| Compound | Symmetry | System | Method | Remark | Result | observed |
|---|---|---|---|---|---|---|
| ordered Sn0.0625Si0.4375Ge0.5 | No. 1 | arsenic-on-germanium substitution (site 8 of 8), 1/16 substitution | PBE | doubtful | ΔE_sub 0.5 eV | - |
| (110) chalcopyrite AgAlS2 surface | - | 9.9 Å thick | PW91 | - | calculated energy band gap 2.1 eV | bulk AgAlS2 (chalcopyrite, I-42d): band gap 3.13 eV |
| rock-salt ZrN | Fm-3m | P substituting for N, 1 in 16 | LDA | - | DOS within ~0.4 eV of EF 0.323 states/eV per atom | - |
| La2PtAlSi2 | No. 44 | - | PBE | - | formation energy from the elements -0.9 eV per atom | - |
| InBi | No. 129 | - | LDA | doubtful | DOS within ~0.2 eV of EF 0.268 states/eV per atom | - |
| InGaAl4N6 | Cm | C substituting for N (site 1 of 6), 1 in 24 | LDA | - | net spin magnetisation per cell 1 Bohr magnetons; maximum spin magnetic moment on a single atom 0.510 Bohr magnetons | - |
| (110) ordered Hf0.5Ti0.5N surface | No. 123 | 4.4 Å thick | LDA | - | workfunction 2.4 eV | - |
| YLuSc2O6 | No. 146 | - | LDA | doubtful | harmonic average of the effective mass of holes over crystal directions 1.231 m₀ | - |
| (110) CoNiGeSi surface | No. 25 | 8.9 Å thick | LDA | - | workfunction 4.9 eV | - |
| Th2FeReB8 | No. 38 | - | SCAN | doubtful: it includes the strain energy of another functional's geometry | enthalpy of mixing ΔH_mix from the Cmmm end members ThReB4 and ThFeB4 -10.08 meV/atom | - |
| YScInN3 | No. 156 | - | PBEsol | - | calculated largest energy gap near the Fermi level 1.102 eV; calculated energy gap between occupied and unoccupied states 1.102 eV | - |
| GaP | - | - | PBE | - | cell volume per atom 21 Å³/atom | volume 20.24 Å³/atom (diffraction) |
| NbP | No. 44 | selenium-on-phosphorus substitution (site 1 of 2), biaxial ε∥ = +0.75% on (100), doping level 1/18 | PBEsol | - | a-axis lattice constant 3.305 Å; b lattice parameter 3.344 Å; c-axis lattice parameter 11.37 Å; ⟨dNN⟩ (dopant site, 6-fold coordination) 2.574 Å; per-atom volume change ΔV/V0 0.162 % | - |
| antifluorite Na2Se | - | - | WC | - | calculated largest energy gap near the Fermi level 2.009 eV; calculated energy gap between occupied and unoccupied states 2.009 eV | - |
| wolframite-type ScTaO4 | P2/c | (001) surface, 7.7 Å film | SevenNet-0+D3(BJ) (machine-learned potential) | - | surface energy per unit area 1.6 J/m2 | - |
| ordered ZnSe0.5Te0.5 | No. 115 | - | Stillinger-Weber (force field) | - | cell volume per atom 26 Å³/atom | - |
| lautite (CuAsS) | - | (010) surface, 5.6 Å thick | r2SCAN | - | calculated energy band gap 1.1 eV | - |
| (11-20) ordered AlP0.8As0.2 surface | No. 160 | 3.9 Å thick | LDA | - | E_vac − E_VBM 6.1 eV | - |
| CuSnO2 | No. 99 | - | rev-vdW-DF2 | - | cell volume per atom 16 Å³/atom | - |
| BaSrS2O6 | No. 6 | bismuth-on-sulfur substitution (site 2 of 2), 25% Bi doping | LDA | doubtful | net spin magnetisation per cell 0.333 Bohr magnetons; maximum spin magnetic moment on a single atom 0.050 Bohr magnetons | - |
| ordered In0.5Ga0.5S | No. 160 | zinc-on-indium substitution, 1/7 substitution | PBE+D3(BJ) | - | a-axis lattice constant 3.728 Å; c-axis lattice parameter 23.09 Å; ⟨dNN⟩ (dopant site, 4-fold coordination) 2.366 Å; per-atom volume change ΔV/V0 -2.293 % | - |
| Pd4Se | No. 114 | - | PBEsol | - | DOS within ~0.2 eV of EF 0.456 states/eV per atom | - |
| Ga4Al2N3P3 | No. 156 | neutral phosphorus vacancy (site 3 of 3), 36-atom cell, μi = μi(pure element) | PET-OMat-S+D3(BJ) (machine-learned potential) | - | defect formation energy 1.1 eV | - |
| (100) Mn2Au5 surface | No. 12 | 13.5 Å thick | PBEsol | - | surface energy per unit area 1.5 J/m2 | - |